Calculated properties

ZnB12O14(OH)10 (P21/c, no. 14) was studied in HSE, where its calculated energy band gap equals 7.88 eV.
Within GGA-PBE, calcite-type VBO3 is found to have a calculated energy band gap of 0.00 eV.
Within B3LYP, Na2Te (Fm-3m) is found to have a calculated energy band gap of 3.23 eV.
weissbergite (TlSbS2) (P-1) was studied in HSE (remark: it relaxed far from the starting structure), where its calculated energy band gap equals 2.08 eV. As measured, it has a band gap of 1.56 eV (300 K, indirect, reflectivity).
Within r2SCAN0, Ba2GaSe4 (P21/c, no. 14) (on the r2SCAN+rVV10 structure) is found to have a calculated energy band gap of 2.77 eV. Experimentally, it has a band gap of 1.63 eV (UV/vis/NIR diffuse reflectance).
Within HSEsol, Mn2SiO4 (Pnma) is found to have a calculated energy band gap of 3.68 eV.
K2CuNbS4 (Fddd, no. 70) was studied in SCAN, where its calculated energy band gap equals 2.23 eV.
cubic SiAs2 was studied in r2SCAN0, where its calculated energy band gap equals 0.00 eV.
Within LDA, γ-Sn3N4 is found to have a calculated energy band gap of 0.70 eV. In the lab, it shows a band gap of 1.6 eV (γ, spinel, direct, approximate).
Ce6Si4S17 (P-1, no. 2) was studied in revPBE, where its calculated energy band gap equals 0.12 eV. As measured, Ce6Si4S17 (P-1) has a band gap of 2.56 eV (triclinic).
Within an optimally tuned hybrid with spin-orbit coupling, CsInCl3 (I4/m, no. 87) (on the r2SCAN+rVV10 structure) is found to have a calculated energy band gap of 3.67 eV. In the lab, CsInCl3 (I4/m) shows an optical gap of 3.0 eV (charge-ordered distorted double perovskite, 300 K, optical absorbance).
Within r2SCAN with spin-orbit coupling, Ba4Ga4SnSe12 (P-421c, no. 114) (on the r2SCAN+rVV10 structure) is found to have a calculated energy band gap of 1.82 eV. Experimentally, it has a band gap of 2.16 eV (tetragonal).
Within GGA-PBEsol, Th3P4-type La3Te4 is found to have a calculated energy band gap of 0.00 eV.
Within HSEsol, chalcopyrite CdSnP2 (I-42d, no. 122) is found to have a calculated energy band gap of 1.20 eV. Experimentally, it has a band gap of 1.17 eV (chalcopyrite, 298 K, direct).
KSb5S8 (Pc, no. 7) (on the r2SCAN+rVV10 structure) was studied in CAM-B3LYP, where its calculated energy band gap equals 4.75 eV. In the lab, it shows an optical gap of 1.82 eV (crystalline).
Within r²SCAN, wolframite-type MnMoO4 (P2/c, no. 13) is found to have a calculated energy band gap of 1.21 eV.
Within HSE06+D3, K3SbS4 (Cmc21, no. 36) is found to have a calculated energy band gap of 3.51 eV.
Within r²SCAN, Cu2CoSnS4 (I-42m) is found to have a calculated energy band gap of 0.69 eV.
Within G0W0 from r2SCAN, stibnite Sb2S3 (Pnma) (on the r2SCAN+rVV10 structure) is found to have a calculated energy band gap of 1.94 eV. Experiment gives Sb2S3 (Pnma) a band gap of 1.7 eV (antimonite).
A15 V3Sn was studied in HSE06+D3, where its calculated energy band gap equals 0.15 eV. Experiment gives it a band gap of 0 eV (A15, a metal, no gap).
CrCl3 (C2/m, no. 12) was studied in vdW-DF2, where its calculated energy band gap equals 1.64 eV. When it is measured, the optical gap is 3.1 eV (monoclinic layered, optical transmission).
SrFe12O19 (P63/mmc) was studied in GGA-PBEsol, where its calculated energy band gap equals 0.00 eV. As measured, SrFe12O19 (P63/mmc) has a smallest direct gap of 1.7 eV.
K3Nb2AsSe11 (Cc, no. 9) (on the r2SCAN+rVV10 structure) was studied in CAM-B3LYP, where its calculated energy band gap equals 4.59 eV.
Cs2ZnGe3Se8 (P212121, no. 19) was studied in r2SCAN-L, where its calculated energy band gap equals 1.58 eV. When it is measured, the band gap is 2.31 eV (orthorhombic).